- F9Hg3KNi (P-6c2, hexagonal): PBE+U lattice parameter a 6.922 Å, c-axis lattice parameter 13.04 Å
- L12 FeNi3 (Pm-3m, cubic): WC DOS within ~0.2 eV of E_F 0.762 states/eV per atom, Fermi-surface average of v_F 2.925 10⁵ m/s, spin polarization near the Fermi level -58.13 %, largest on-site spin moment 2.897 μB [measured: ordered moment 2.97 μB (for Fe, neutron diffraction)]
- Mg2HgIn2Pb (Pm): MACE-MPA-0 (machine-learned potential) ΔE_f -0.05 eV/atom
- fcc copper: DFT-LDA (remark: doubtful) polycrystalline longitudinal elastic wave velocity v_l 5.428 km/s, polycrystalline shear wave velocity 2.596 km/s, Debye temperature derived from elastic moduli 392.2 K [measured: longitudinal speed of sound 4.6 km/s (plate (bulk) velocity), transverse speed of sound 2320 m/s (A1 (fcc)), Debye temperature 315 K (fcc, 298 K)]
- galena (lead sulphide), at 4 GPa: WC polycrystalline longitudinal elastic wave velocity v_l 4.012 km/s, polycrystalline shear wave velocity 2.167 km/s, Debye temperature derived from elastic moduli 247.9 K [measured: PbS (Fm-3m) at ambient pressure: longitudinal speed of sound 3450 m/s (300 K, ultrasonic pulse-echo), Debye temperature 220 K (calorimetric, average over 20-260 K); PbS (cubic, Fm-3m) at ambient pressure: transverse speed of sound 1840 m/s (298 K)]
- BaF6GaLi (P-31c, trigonal), +1% uniaxial strain along [0001], other dimensions held: DFT (PBE) energy relative to the unstrained structure 0.099 meV per atom, uniaxial stress σ (positive in tension) 0.801 GPa
- Co12FeMn3 (P4/mmm, tetragonal): MEAM (force field) cell volume per atom 11.2 Å³/atom
- ordered SnS1.5Se0.5 (P3m1, trigonal): PBE+D3(BJ) ΔE_f -0.48 eV/atom
- tin(II) selenide (SnSe), nanosheet: DFT (PBE) calculated minimum direct energy gap 1.022 eV
- WCrGe2Si2 (Amm2), +2% biaxial strain in the (100) plane: DFT (PBE) cell volume per atom 14.3 Å³/atom
- ReTe4V, nanosheet: DFT-LDA E_vac − E_VBM 4.94 eV
- chalcopyrite zinc tin diarsenide, at 6 GPa: DFT (PBEsol) calculated energy band gap 0.27 eV [measured: ZnSnAs2 (chalcopyrite, I-42d) at ambient pressure: band gap 0.73 eV (at Γ)]
- MgZn2-type Os2Zr, +2.4% biaxial strain in the (0001) plane: r2SCAN meta-GGA lattice parameter a 5.324 Å, c-axis lattice parameter 8.375 Å, crystallographic density D_x 15.24 g/cm3, average nearest-neighbour interatomic distance 2.718 Å, shortest Zr nearest-neighbour distance 3.025 Å, longest Zr bond length in the first coordination shell 3.266 Å [measured: unstrained Os2Zr (C14, P63/mmc): a = 5.18, c = 8.51 Å]
- ordered W0.5Mo0.5N (P63/mmc, hexagonal): MACE-MPA-0 (machine-learned potential) min. optical phonon freq. at Γ (imag. as negative) 86.10 1/cm
- CaSnBi2 (P4/mmm): DFT-LDA DOS within ~0.2 eV of E_F 0.560 states/eV per atom
- tellurium(IV) oxide (TeO2) (P42/mnm, tetragonal): DFT (PBE) cell volume per atom 15.4 Å³/atom [measured: volume 14.50 Å³/atom (diffraction)]
- HfZrO4 (Pmmn), +2% biaxial strain in the (001) plane, other dimensions held: DFT (PBEsol) energy relative to the unstrained structure 15.51 meV per atom, direction-averaged in-plane stress σ_ip (positive for tension) 11.39 GPa
- InS6Ti2Tl (Pmm2, orthorhombic), on the lattice of TlGaTi2S6: DFT (PBE) (remark: doubtful: it relaxed to a cell whose proportions differ from the given one's by over 8%) calculated energy band gap 0.29 eV
- alpha-Si3N4 (P31c), -1% biaxial strain in the (0001) plane: DFT (PBE) cell volume per atom 10.5 Å³/atom [measured: unstrained Si3N4 (P31c): volume 10.49 Å³/atom (diffraction)]
- Co2Si6Zr (P-3m1, trigonal), +2% biaxial strain in the (11-20) plane: revPBE cell volume per atom 15.2 Å³/atom
- silver chromium disulfide (AgCrS2) (R3m, rhombohedral): DFT (PBE) min. optical phonon freq. at Γ (imag. as negative) 30.69 1/cm
- NbW2 (Fmmm, orthorhombic): MS2 DOS within ~0.2 eV of E_F 0.449 states/eV per atom, Fermi-surface average of v_F 7.955 10⁵ m/s
- BaLa3P3S (P-6m2), on the lattice of BaLa3As3S: PBE0 calculated energy band gap 2.04 eV
- InGa2AlSb4 (Pmm2), at 2 GPa: PET-OMat-S (machine-learned potential) (remark: without LO-TO splitting) highest-frequency Γ mode without LO–TO splitting 326 1/cm
- Cl6Na3Sc (P21/c, monoclinic), -1.6% biaxial strain in the (001) plane: DFT (PBE) cell volume per atom 24.2 Å³/atom
- LiMg2Zn (Fm-3m, cubic), on the lattice of LiMg2Hg: DFT (PBE) DOS within ~0.2 eV of E_F 0.270 states/eV per atom, Fermi-surface average of v_F 10.84 10⁵ m/s, Hill shear modulus 24.30 GPa, Young's modulus E in the Hill approximation 57.01 GPa, elastic constant C11 45.33 GPa, elastic constant C12 20.89 GPa
- tetragonal lead monoxide: rVV10 calculated minimum direct energy gap 1.975 eV [measured: smallest direct gap 2.84 eV (300 K, optical absorption)]
- NaSr2O6Cl (Fm-3m): MACE-MPA-0 (machine-learned potential) ΔE_f -1.21 eV/atom
- tetragonal As2BaNi2 (I4/mmm, tetragonal), -1% uniaxial strain along [001]: MACE-MPA-0 (machine-learned potential) energy relative to the unstrained structure 0.263 meV per atom, uniaxial stress σ (positive in tension) -0.424 GPa
- wurtzite gallium(III) nitride (P63mc, hexagonal): DFT (PBEsol) hole effective mass m_h* harmonically averaged over directions 0.372 m0 [measured: hole mass 0.8 m_e (wurtzite)]
- Ge7Sn5 (P3, trigonal), +3.6% shear strain between [0001] and [11-20]: GFN1-xTB (tight binding) energy relative to the unstrained structure 2.333 meV per atom, shear stress component 0.737 GPa
- HgSe3Sn (P3m1, trigonal): PBE+D3(BJ) cell volume per atom 25.2 Å³/atom